Simulation summary

## Mg2Si in Fm-3m, Cr substituting for Mg, 1 in 32
DFT (r2SCAN) results
substitution energy: 1.10 eV

## rubidium hexafluorobromate (RbBrF6) in R-3m, (11-20) surface, t_film = 7.8 Å
DFT-PBEsol results
electron affinity (EA): 4.64 eV

## ordered Mg0.2Cd0.8Se in I-4, (100) surface, t_film = 14.4 Å
DFT-PBEsol results
electron affinity (EA): 4.92 eV

## Ni5Ge, thin (100)-oriented layer, t ≈ 11 Å, outermost Ni atoms replaced with Co
DFT (r2SCAN) results
DOS within ~0.2 eV of EF: 0.809 states/eV per atom
spin polarization around the Fermi energy: -46.57 %
maximum site-projected spin moment: 2.017 μB

## MoIr4Rh2Ga in P4/mmm
DFT (r2SCAN) results
stiffness matrix element C33: 481.8 GPa
stiffness matrix element C44: 219.6 GPa
MoRh6Ga–MoIr6Ga mixing energy (P4/mmm endmembers as reference): -12.29 meV atom⁻¹
Poisson's ratio from the Hill-averaged bulk and shear moduli: 0.267
longitudinal wave velocity of the polycrystalline aggregate: 5.657 km/s
polycrystalline transverse sound velocity: 3.191 km/s

## ordered VSnS1.5Se2.5, neutral sulfur vacancy (site 1 of 3) in a sheet, 36 atoms per supercell, pure elements as reference
hybrid DFT (HSE06) results
remark: doubtful: it includes the strain energy of another functional's geometry
formation enthalpy: -2.69 eV

## SbAsP6 in R3
RPA@r²SCAN results
formation energy: 0.10 eV/atom

## Ag2CdGeSe3Te in Cm, (010) surface, t_film = 4.2 Å
DFT-PBEsol results
electron affinity (EA): 4.03 eV

## Pt2Cu13 in P-1
rev-vdW-DF2 results
remark: doubtful: it includes the strain energy of another functional's geometry
formation energy: -0.05 eV/atom

## InAl2NAs2 in P3m1, (11-20) surface, t_film = 3.9 Å
DFT (LDA) results
computed minimum direct band gap: 1.582 eV

## Mn2Ni3Si in P63/mmc, indium substitutional on silicon, site fraction 1/6
DFT (r2SCAN) results
DOS within ~0.4 eV of EF: 0.478 states/eV per atom
spin polarization around the Fermi energy: -12.59 %
net spin magnetic moment per cell: 53.15 μB
maximum site-projected spin moment: 3.993 μB

## CsBeF3 in P212121, (001) surface, t_film = 12.9 Å
HISS+SOC results
computed minimum direct band gap: 9.250 eV

## VSiSb in P4/nmm, neutral nitrogen interstitial defect, 24 atoms/cell
rVV10 results
DOS within ~0.4 eV of EF: 0.427 states/eV per atom

## La3Pt2Cu4, (001) film, about 8 Å thick ({10-11} on the underlying hexagonal axes), with Au for the outermost Cu
MVS results
work function φ: 3.26 eV

## Pt4NiCu4 in I4/mmm
hybrid DFT (HSE06) results
computed bandgap energy: 0.00 eV

## molybdenum ditelluride (MoTe2) in P-6m2, 2D slab, 2-layer slab
revTPSS results
orientationally averaged effective hole mass (harmonic average): 0.651 m_e

## Sc4BiSb2 in I-42d, neutral bismuth vacancy, 28 atoms/cell
DFT (r2SCAN) results
DOS within ~0.4 eV of EF: 1.062 states/eV per atom

## Fe5Si in P-3m1, (10-10) surface, t_film = 10.2 Å
hybrid DFT (HSE06) results
remark: doubtful: it includes the strain energy of another functional's geometry
surface energy γ: 2.19 J m-2

## stannite copper cobalt tin selenide, bismuth substitutional on tin, site fraction 1/4
N12 results
substitution energy: 0.71 eV

## TlAlPo2 in I4/mcm
sX-LDA results
computed bandgap energy: 0.41 eV

## KMg4Sb3 in P4/mmm, neutral antimony vacancy (8-fold site), 32 atoms/cell
hybrid DFT (HSE06) results
remark: doubtful
computed largest Eg near the Fermi energy: 0.486 eV
net spin magnetic moment per cell: 0.500 μB
maximum site-projected spin moment: 0.007 μB

## HfSnS2Se2 in P3m1, bromine substitutional on selenium (site 2 of 4), site fraction 1/16
PET-MAD-S 1.6+D3(BJ) (machine-learned potential) results
substitution energy: -0.76 eV

## potassium iron(II) fluoride (KFeF3) in Pm-3m, oxygen substitutional on fluorine, with 8.33% oxygen
DFT (r2SCAN) results
DOS within ~0.4 eV of EF: 0.365 states/eV per atom
spin polarization around the Fermi energy: -99.99 %
net spin magnetic moment per cell: 17 μB
maximum site-projected spin moment: 3.768 μB

## In2S2Se, sheet
DFT (r2SCAN) results
computed largest Eg near the Fermi energy: 1.070 eV
computed energy separation between the highest filled and lowest empty states: 1.070 eV

## AgCNS in Pnnm, selenium substitutional on nitrogen, with 12.5% selenium
DFT (LDA) results
net spin magnetic moment per cell: 1.001 μB
maximum site-projected spin moment: 0.299 μB

## wolframite-type zinc molybdate
DFT (r2SCAN) results
volume per atom: 10.9 Å³ per atom
experiment: ZnMoO4 (P-1): volume 14.27 Å³/atom (diffraction)

## WSi5C6 in P2
DFT (LDA) results
DOS within ~0.4 eV of EF: 0.394 states/eV per atom

## InAu2Sb in P-6m2, (11-20) surface, t_film = 6.5 Å
DFT (r2SCAN) results
work function φ: 4.63 eV

## Ge2Si3C5 in Imm2, neutral C-on-Ge antisite (next to 2 C), 50-atom cell
r²SCAN+SOC results
DOS within ~0.4 eV of EF: 0.068 states/eV per atom

## Nb4B2SnAs in P-6m2, (11-20) surface, t_film = 8.3 Å
SOGGA results
DOS within ~0.2 eV of EF: 0.574 states/eV per atom

## dinickel silicide (Ni2Si) in P-62m
PBEsol+DMFT results
computed bandgap energy: 0.00 eV
experiment: Ni2Si (Pnma): band gap 0 eV (metallic, no gap)

## MgCdZnTe3 in Cm, (010) surface, t_film = 4.5 Å
DFT-PBEsol results
valence band maximum below the vacuum level: 5.56 eV